First-principles data

Crystal  Symmetry  Case  experimental value  Theory  Remark  V/N [Å³ per atom]
Ti₂CN  C2/m, No. 12  -  -  DFT-PBEsol  -  9.6
ordered Sn₀.₂₅Ge₀.₅Si₀.₂₅O₂  Pm, No. 6  -  -  rigid-ion Morse (force field)  -  9.7
HfAuGa  P-6m2  -  -  PET-OMAD-S (machine-learned potential)  -  17.7
beta-Si3N4  P63/m  -1% uniaxial strain along [0001]  unstrained Si3N4 (P63/m): volume 10.42 Å³/atom (diffraction)  DFT-PBEsol  -  10.5
ordered TlGaSe₀.₅Te₁.₅  Fmm2, No. 42  -1% isotropic strain within the (100) plane  -  PET-OMat-S (machine-learned potential)  -  31.0
KBiTi₂O₆  Fm3̄m, No. 225  pressurized to 2 GPa  -  DFT-r2SCAN  -  11.7
Ta₂W₃  Fmmm, No. 69  -  -  EAM (force field)  -  16.6
rhombohedral GeTe  -  -  GeTe (Fm-3m): volume 27.16 Å³/atom (diffraction)  rev-vdW-DF2  -  27.6
NaOH  Pbcm, No. 57  -0.75% isotropic strain within the (010) plane  unstrained NaOH (P21/m): volume 10.98 Å³/atom (diffraction)  DFT (LDA)  doubtful: it relaxed to a cell whose proportions differ from the given one's by over 8%  8.6
w-BN  -  +1.5% isotropic strain within the (0001) plane  unstrained BN (F-43m): volume 5.91 Å³/atom (diffraction)  PET-OMAD-S (machine-learned potential)  -  6.0
NaBiO2  R-3m  -  NaBiO2 (C2/c): volume 15.60 Å³/atom (diffraction)  MACE-MPA-0 (machine-learned potential)  -  15.7
MgSc₂Si₂  P4mm, No. 99  -  -  PET-OMAD-S+D3(BJ) (machine-learned potential)  -  23.9
Na2InSn  F-43m  -  -  SevenNet-l3i5 (machine-learned potential)  -  27.3
ordered CuIn₀.₂₅Ga₀.₇₅O₂  P3̄m1, No. 164  -  -  DFT-PBE  -  12.1
LuDyFe₄  F4̄3m, No. 216  -  -  PET-OMat-S (machine-learned potential)  -  15.5
Pt₄AgCuIn₂  P4/mmm, No. 123  -  -  PET-OMat-S (machine-learned potential)  -  16.5
RbSO₂F  P2₁/m, No. 11  -1% isotropic strain within the (001) plane  unstrained RbSO2F (P21/m): volume 19.16 Å³/atom (diffraction)  SevenNet-0 (machine-learned potential)  -  21.0
Ru₂ZrN₃  P3̄m1, No. 164  -  -  MACE-MPA-0 (machine-learned potential)  -  13.2
InGaO₃  R32, No. 155  -  InGaO3 (P63/mmc): volume 11.42 Å³/atom (diffraction)  DFT-PBEsol  -  11.2
Mo₃CrS₄Se₄  P3m1, No. 156  uniaxially strained by -1.6% along [112̄0]  -  GFN1-xTB (tight binding)  doubtful: it relaxed to a cell whose proportions differ from the given one's by over 8%  17.8
1T-NbSe₂  -  -  NbSe2 (P-6m2): volume 21.56 Å³/atom (diffraction)  DFT (LDA)  -  20.1
AuPb₂Sn₂  Ccc2, No. 37  +2% isotropic strain within the (001) plane  -  DFT-PBEsol  -  27.0
NbAs  I4₁md, No. 109  -2% isotropic strain within the (110) plane  unstrained NbAs (I41md): volume 17.39 Å³/atom (diffraction)  DFT (LDA)  -  16.5
TiNbS₄  Cmmm, No. 65  -  -  GFN1-xTB (tight binding)  -  18.6